Compound	Symmetry	System	Theory	Remark	Result	lab value
InHCl₂	R3̄m	-	LDA	-	calculated direct gap E_g,dir 3.043 eV	-
Cd4SSeTe2	P-42m	+4.5% shear strain between [001] and [100]	HSE06	-	calculated direct gap E_g,dir 1.267 eV; strain energy 4.218 meV atom⁻¹; shear stress τ 0.968 GPa	-
In₂GaAlP₄	Cm	-	GW (G0W0@HSE06)	-	calculated direct gap E_g,dir 2.171 eV	-
MgAl₂Te₄	R3̄m	-	r2SCAN+D3(BJ)	-	calculated direct gap E_g,dir 1.234 eV	-
K₂Mg₂Si₂O₇	P3̄1m	at 4.5 GPa	HSE06	-	calculated direct gap E_g,dir 7.356 eV	-
Mg₂Cd₂BeTe₅	R3m	-	HSE06	-	calculated direct gap E_g,dir 2.285 eV	-
orthorhombic tridymite (SiO2)	C2221	-	WC	-	calculated direct gap E_g,dir 6.144 eV	SiO2 (P42/mnm): optical gap = 8.75 eV (single crystal, 290 K, optical absorption threshold)
K₂NaLiSe₂	P4̄m2	-	TASK	-	calculated direct gap E_g,dir 5.008 eV	-
Ca3Cd2Cu2As4	P-3m1	-2.25% biaxial strain in the (11-20) plane	LDA	doubtful: the gap is so narrow that the bands may be crossed or inverted	calculated direct gap E_g,dir 0.094 eV	-
Sn3Si2	I41/amd	-	MS2	doubtful: the gap is so narrow that the bands may be crossed or inverted	calculated direct gap E_g,dir 0.070 eV	-
Ba₄Hf₃O₁₀	I4/mmm	at 2 GPa	r2SCAN+D3(BJ)	-	calculated direct gap E_g,dir 4.282 eV	-
CuGaI4	I-4	at 2 GPa	ωB97X	-	calculated direct gap E_g,dir 7.361 eV	-
Fr₂ZnF₄	I4/mmm	-	HSE06	-	calculated direct gap E_g,dir 7.015 eV; G_Hill 12.64 GPa; VRH Young's modulus 32.47 GPa; C11 49.46 GPa; C12 23.80 GPa; C13 15.24 GPa	-
Hg₂Zn₂SeTe₃	P4̄m2	-	HSE06	-	calculated direct gap E_g,dir 0.644 eV	-
RbSr₂TaO₅	Immm	-	PBEsol	-	calculated direct gap E_g,dir 3.437 eV	-
CsAcSeTe	R3m	-	r2SCAN+D3(BJ)	-	calculated direct gap E_g,dir 2.634 eV	-
antifluorite magnesium silicide	-	uniaxially strained by +2.4% along [001], zero transverse strain	r2SCANh	-	calculated direct gap E_g,dir 2.728 eV; strain energy 4.743 meV atom⁻¹; σ_uniaxial (tensile > 0) 3.018 GPa	unstrained Mg2Si (Fm-3m): smallest direct gap = 2.17 eV (roughly, at 77 K, by reflectivity)
BeMg₄S₃Te₂	R3m	-	sX-LDA	-	calculated direct gap E_g,dir 1.500 eV	-
RbBiOTe	R3m	-	HSE06	-	calculated direct gap E_g,dir 1.825 eV	-
gallium nitride	P4₂/mnm	at 8 GPa	HSEsol	-	calculated direct gap E_g,dir 3.387 eV	GaN (wurtzite, P63mc) at ambient pressure: band gap = 3.4 eV (at Γ)
SnGe₅N₈	F4̄3m	-1.6% biaxial strain parallel to (001)	LDA	-	calculated direct gap E_g,dir 2.133 eV	-
Ag₂In₂SeS₃	C2	+1.5% equibiaxial strain in (001), other strain components zero	GLLB-SC	-	calculated direct gap E_g,dir 1.262 eV	-
Ag2CdSiSSe3	Cm	+1% biaxial strain in the (001) plane	HSE12	-	calculated direct gap E_g,dir 1.884 eV; strain energy 0.901 meV atom⁻¹; average in-plane stress (σ_xx + σ_yy)/2 (tensile > 0) 0.574 GPa	-
LiBeP	F4̄3m	-	DD-r2SCANH	-	calculated direct gap E_g,dir 3.785 eV	-
ZrSi₃C₄	P4̄m2	with the lattice vectors of TiSi₃C₄	GLLB-SC	-	calculated direct gap E_g,dir 1.594 eV	-
AlBP₂	P3m1	uniaxial [112̄0] strain of +1%	SCAN0	-	calculated direct gap E_g,dir 2.936 eV	-
GeZr₂S₃Se₃	P3m1	-	HSE06	-	calculated direct gap E_g,dir 1.439 eV; hole conductivity effective mass (directional harmonic mean) 0.327 m₀	-
Mg2ZnCd3Se3Te3	Cm	-	HISS	-	calculated direct gap E_g,dir 1.874 eV	-
Zr₃S₃Se₂Te	Cm	-	HSE06+D3(BJ)	-	calculated direct gap E_g,dir 0.749 eV	-
MgZn₅S₂Se₄	Cm	uniaxial [001] strain of -1%	HSE06	-	calculated direct gap E_g,dir 2.774 eV	-
BaSrCdAs₂	Cmc2₁	-3% equibiaxial strain in (001), other strain components zero	r²SCAN	-	calculated direct gap E_g,dir 1.031 eV	-
BaCaPBr	R3m	with the lattice vectors of BaCaPCl	GLLB-SC	-	calculated direct gap E_g,dir 3.105 eV	-